Calculated properties

With DFT-PBE, we obtain for Ga2AlN2As (P3m1, trigonal) (uniaxial [11-20] strain of +2.4%) a DOS near EF (about ±0.2 eV) of 0.131 states/eV per atom, a total energy per atom referenced to zero strain of 2.844 meV/atom and a uniaxial stress (tension positive) of 3.063 GPa.

With DFT (LDA), we obtain for a 2D form of ZrSe2 (remark: without LO-TO splitting) a highest optical phonon frequency at Γ of 259 cm⁻¹.

Calculations on NiPd2In (F-43m) (at 4 GPa) with DFT (LDA) yield a DOS near EF (about ±0.2 eV) of 0.510 states/eV per atom and a mean carrier speed at the Fermi energy of 5.237 10⁵ m/s.

Calculations on WAs2 (I4/mmm, tetragonal) with DFT (LDA) (remark: doubtful: it includes the strain energy of another functional's geometry) yield a formation energy per atom of 0.2 eV atom⁻¹.

Calculations on TeI2 (P4_2/mnm, tetragonal) (under 1 GPa) with PBE+D3(BJ) yield a unit cell dimension a of 8.044 Å, a cell length c of 3.993 Å, a ρ of 4.902 g/cm3, a mean nearest-neighbour distance of 2.994 Å, a distance from tellurium to the closest atom in its first coordination shell of 2.994 Å and a maximum distance from Te to its first-shell neighbors of 2.994 Å.

Calculations on YGaN2 (P3m1, trigonal) with revPBE yield a formation energy per atom of -0.9 eV atom⁻¹.

With DFT-r2SCAN, we obtain for CuGaSeTe (Cc, monoclinic) a computed bandgap of 0.7 eV. As measured, CuGaSeTe (I-42d) has a band gap of 1.5 eV (film, optical transmittance and reflectance).

Calculations on a 2D form of Si3C5 (in-plane εxx = εyy = -0.8%) with DFT-PBE yield a mean nearest-neighbour distance of 1.585 Å, a distance between the outermost atomic planes of 3.236 Å, a distance from carbon to the closest atom in its first coordination shell of 1.371 Å and a maximum distance from C to its first-shell neighbors of 1.712 Å.

Calculations on Hf2TiN3 (I4/mmm, tetragonal) ([110]–[001] shear strain: +3%) with DFT-PBE yield a DOS near EF (about ±0.2 eV) of 0.338 states/eV per atom, a total energy per atom referenced to zero strain of 4.001 meV/atom and a σ_shear of 3.741 GPa.

With DFT-PBEsol, we obtain for NbTiAl10 (P312) a mean atomic volume of 16 Å^3/atom.

Calculations on In2GaAlSbAs3 (Cm, monoclinic) (uniaxial [100] strain of -4.5%) with DFT-PBEsol yield a total energy per atom referenced to zero strain of 16.21 meV/atom and a uniaxial stress (tension positive) of -4.075 GPa.

With DFT-r2SCAN, we obtain for beta-PbO2 (P4_2/mnm, tetragonal) a mean atomic volume of 14 Å^3/atom. Experiment gives it a volume of 13.88 Å³/atom (diffraction).